PBE+D3(BJ) gives WMo2S6 (Cm) (+1.5% axial strain in the [010] direction) a calculated lowest direct bandgap of 1.226 eV.

PBE predicts that Zr2GeSiO8 (I-4m2) has a calculated lowest direct bandgap of 4.709 eV.

PBEsol predicts that MgScLuO4 (I4mm) has a calculated lowest direct bandgap of 3.055 eV.

PBE predicts that Mg2SnSiN4 (I-4) (-0.75% axial strain in the [100] direction) has a calculated lowest direct bandgap of 2.365 eV.

PBE0@PBE predicts that Hf3SnO8 (Cmmm) has a calculated lowest direct bandgap of 4.555 eV.

HSE06@PBE gives Sn4S7Se (R3m) a calculated lowest direct bandgap of 1.715 eV.

HSE06 predicts that CuAlTe2 (I-42d) (+2.4% uniaxial strain along [110], other dimensions held) has a calculated lowest direct bandgap of 1.821 eV. Experiment gives unstrained CuAlTe2 (I-42d) a band gap of 2.06 eV.

HSE06 predicts that Sc2GaN3 (P-3m1) (+0.5% biaxial strain parallel to (0001)) has a calculated lowest direct bandgap of 3.241 eV.

HSE06@PBE predicts that CsY2CAs (P4mm) (-0.5% biaxial strain parallel to (001)) has a calculated lowest direct bandgap of 1.356 eV.

PBEsol predicts that cubic lead titanate has a calculated lowest direct bandgap of 1.560 eV.

HSE06@PBE predicts that InGaO3 (Cm) (+3% axial strain in the [010] direction) has a calculated lowest direct bandgap of 2.837 eV. As measured, unstrained InGaO3 (β-Ga2O3 type, C2/m) has a band gap of 3.3 eV (approximate).

HSE06@PBE gives Rb2PdF6 (Fm-3m) (-1% biaxial strain parallel to (001)) a calculated lowest direct bandgap of 4.468 eV.

HSE06 gives WMoSe4 (P-6m2) (+2.4% biaxial strain parallel to (0001)) a calculated lowest direct bandgap of 1.613 eV. In the lab, unstrained WMoSe4 (alloy, P63/mmc) shows a smallest direct gap of 1.6 eV (80 K, reflectance).

optB88-vdW predicts that SiSSe (P1) has a calculated lowest direct bandgap of 2.778 eV.

PBE+U predicts that LaCuS2 (P2_1/c) (-2% axial strain in the [010] direction) has a calculated lowest direct bandgap of 1.601 eV.

PBE gives a two-dimensional structure of lead chloride a calculated lowest direct bandgap of 3.639 eV.

r2SCAN+rVV10 predicts that Ba2ZrSnO6 (P4/mmm) (-1.2% biaxial strain in the (110) plane) has a calculated lowest direct bandgap of 4.507 eV. Experiment gives unstrained BaZr0.5Sn0.5O3 (alloy, Pm-3m) a band gap of 4.2 eV (UV-vis diffuse reflectance at room temperature).

PBE predicts that In6AlP7 (R3m) has a calculated lowest direct bandgap of 0.667 eV.

HSE06@PBE gives Cs2PbCdBr6 (Pmm2) a calculated lowest direct bandgap of 2.385 eV.

LDA predicts that In2SeS (P-6m2) (-1.5% uniaxial strain along [11-20]) has a calculated lowest direct bandgap of 0.368 eV.

HSE06@PBE gives GeSi3O8 (C2/m) (-2.4% biaxial strain parallel to (001)) a calculated lowest direct bandgap of 6.483 eV.

r2SCAN+D3(BJ) gives InGaP2 (P3m1) a calculated lowest direct bandgap of 0.998 eV. As measured, Ga0.5In0.5P (alloy, F-43m) has a band gap of 1.9 eV (298 K, direct, disordered, lattice-matched to GaAs, spectroscopic ellipsometry).

HSE06 predicts that MgHg3Ge2Se8 (C2) (-0.8% biaxial strain in the (001) plane) has a calculated lowest direct bandgap of 1.353 eV.

PBE predicts that Li2GaAlO4 (Pc) (+1% biaxial strain parallel to (001)) has a calculated lowest direct bandgap of 4.144 eV.